First-principles data

We ran r2SCANh on Li2CdGeS4 (Pmn21) and found that its volume is 21.2 Å³ per atom. In experiments on it, the volume is 21.10 Å³/atom (296 K, diffraction).
We ran PBE on zinc-blende AlAs and found that its bulk modulus is 67 GPa. Measurements on it find a bulk modulus of 78 GPa (cubic).
When α-Ti (P6₃/mmc, hexagonal) is calculated with revPBE+D3, the bulk modulus is 124 GPa. Experimentally, it has a bulk modulus of 110 GPa (commercial purity).
We ran r2SCAN+D3 on RuO2 (P42/mnm) (remark: the same as without the splitting, since it is a metal in r²SCAN+D3) and found that its highest phonon at Γ with LO-TO splitting is 717 cm⁻¹.
When Ce1 K2 O8 P2 (I4₁/amd, tetragonal) is calculated with SCAN, the volume is 15.9 Å³ per atom. In experiments on Ce1 K2 O8 P2 (I41/amd), the volume is 15.86 Å³/atom (diffraction).
We ran MS2 on C15 NbCr2 (Fd-3m) and found that its volume is 13.7 Å³ per atom. In the lab, NbCr2 (Fd-3m) shows a volume of 14.13 Å³/atom (diffraction).
When K2Ca(CO3)2 (R-3m) is calculated with HSE06+D3, the formation energy is -2.17 eV per atom.
When sphalerite ZnSe is calculated with r2SCAN, the static dielectric constant is 9.4. As measured, ZnSe (F-43m) has a static permittivity of 9.2 (300 K).
When Cs2 Hg1 S8 Sn3 (P2₁2₁2₁, orthorhombic) (structure relaxed with r2SCAN+rVV10) is calculated with LC-ωPBE, the computed least direct gap is 7.49 eV. When Cs2 Hg1 S8 Sn3 (P212121) is measured, the band gap is 2.72 eV (orthorhombic).
We ran r2SCANh on (NH4)6Sb4(SO4)3F12 (P3) and found that its volume is 10.2 Å³ per atom.
When alpha-MnAs is calculated with PBE, the formation energy is -0.21 eV per atom. Experimentally, it has a formation enthalpy of -57.3 kJ/mol (kaneite, single crystal, 298.15 K).
We ran PBEsol on rutile CoF₂ and found that its lattice constant a is 4.623 Å and its lattice constant c is 3.189 Å. Experimentally, it has a = 4.69, c = 3.19 Å (rutile, 300 K, quoted from earlier structural studies).